[PBEsol] fct FePt: spin moment of iron = 2.89 μB, spin moment of platinum = 0.00 μB; vs experiment: ordered moment = 2.8 μB (for Fe, by neutron diffraction, on a bulk sample)
[vdW-DF3-opt2] Ti3AlC2 (space group P63/mmc): cell parameter a = 3.064 Å, lattice parameter c = 18.545 Å; vs experiment: a = 3.075, c = 18.578 Å (312 MAX phase)
[HSEsol] fluorite-type SrCl2: calculated direct gap E_g^dir = 6.68 eV; vs experiment: band gap = 7.5 eV
[BLYP] zinc-blende InP (space group F-43m): elastic tensor component C33 = 76.0 GPa, elastic tensor component C44 = 38.8 GPa, elastic tensor component C66 = 38.8 GPa; vs experiment: C44 = 44.2 GPa (zinc-blende, single crystal, 298 K, average of three measurements, ultrasound velocity)
[r2SCANh] TlInP2Se6 (space group P-1), on the r2SCAN+rVV10 structure: calculated direct gap E_g^dir = 2.41 eV
[LDA] Sr2ZnSn2OS6 (space group P-421m): formation energy = -1.29 eV/atom
[MACE-MPA-0 (a learned potential that was trained on PBE), at its own relaxed structure and not DFT's] Mo2S3 (space group P21/m): formation energy = -0.69 eV/atom; vs experiment: formation enthalpy = -98 kcal/mol (298 K)
[r²SCAN] rock-salt CsH (space group Fm-3m): formation energy = -0.26 eV/atom; vs experiment: formation enthalpy = -54.2 kJ/mol (rock-salt, 298 K)
[vdW-DF-cx] marcasite FeTe2: V/N = 20.7 Å^3/atom; vs experiment: volume = 21.44 Å³/atom (diffraction)
[r2SCAN+rVV10] KNb3O8 (space group Cmcm): cell parameter a = 3.792 Å, lattice constant b = 21.175 Å, lattice parameter c = 8.901 Å; vs experiment: a = 3.799, b = 21.16, c = 8.903 Å (diffraction, on the paper's own axes)
[PBE+D3] cubic CaF2: K_0 = 82 GPa; vs experiment: bulk modulus = 82.71 GPa (single crystal)
[HSE06] cubic double perovskite Ba2ZnWO6: calculated electronic band gap = 4.58 eV
[CAM-B3LYP] K2AgIn3Se6 (space group C2/c), structure from r2SCAN with the rVV10 vdW correction: calculated direct gap E_g^dir = 4.61 eV
[rVV10] zircon-type YCrO4: cell parameter a = 7.158 Å, lattice parameter c = 6.322 Å; vs experiment: a = 7.089, c = 6.281 Å (zircon, 300 K, powder XRD)
[revPBE] BaHgS2 (space group Pmc21): formation energy = -1.10 eV/atom
[PBE0] Sr2(VO)3(SeO3)5 (space group Pnma), on the r2SCAN+U structure: calculated direct gap E_g^dir = 4.79 eV
[PBE] UO (space group Fm-3m): V/N = 14.4 Å^3/atom; vs experiment: volume = 14.89 Å³/atom (diffraction)
[r²SCAN] LuAg2 (space group I4/mmm): formation energy = -0.31 eV/atom
[B3LYP] fluorite UO2: K_0 = 198 GPa; vs experiment: bulk modulus = 210 GPa (angle-dispersive high-pressure XRD)
[PBEsol] Ruddlesden–Popper Sr3Ti2O7 (space group I4/mmm): lattice parameter c = 20.222 Å; vs experiment: a = 3.9, c = 20.4 Å (Ruddlesden-Popper)
[HSE06] BaCuSeF (space group P4/nmm): V/N = 20.7 Å^3/atom
[r2SCAN+D3] GdC2 (space group I4/mmm): V/N = 14.3 Å^3/atom
[r2SCAN+rVV10] hexagonal LaBr3: cell parameter a = 7.964 Å, lattice parameter c = 4.509 Å; vs experiment: a = 7.97, c = 4.51 Å (Y(OH)3 type)
[r2SCAN+U+rVV10, with HSE06's ε∞] CdCl2-type NiCl2 (remark: with the DFT code's ε∞): ε(0) = 5.3
[revPBE+D3] Pb3BiV3O12 (space group Cc): V/N = 16.6 Å^3/atom
[r2SCAN+rVV10] rock-salt CaS (space group Fm-3m): energy of cohesion = 5.13 eV/atom; vs experiment: cohesive energy = 222 kcal/mol (six-coordinate structure)
[LAK] brownmillerite Ca2Fe2O5: cell parameter a = 5.475 Å, lattice constant b = 14.786 Å, lattice parameter c = 5.614 Å; vs experiment: a = 5.426, c = 5.597 Å (powder, 295 K, X-ray Rietveld refinement, on the paper's own axes)
[r2SCANh] AgTaO3 (space group R3c): cell parameter a = 5.516 Å, lattice parameter c = 13.727 Å; vs experiment: a = 5.528, c = 13.716 Å (trigonal)
[r2SCAN+D3] Mn3Ta2O8 (space group I41/a) (remark: D3 may have made this false): calculated direct gap E_g^dir = 2.27 eV
[rev-vdW-DF2] YAu3 (space group Pmmn): formation energy = -0.76 eV/atom
[r2SCAN+D3] NaCl-type HfC: formation energy = -1.11 eV/atom; vs experiment: formation enthalpy = -219 kJ/mol (NaCl type)
[G₀W₀@r2SCAN, plus r2SCAN's shift by spin-orbit coupling] Cs2ZnGe3S8 (space group P21/c), structure from r2SCAN with the rVV10 vdW correction (remark: it relaxed far from the starting structure): calculated electronic band gap = 3.92 eV; vs experiment: Cs2ZnGe3S8 (phase not stated): band gap = 3.32 eV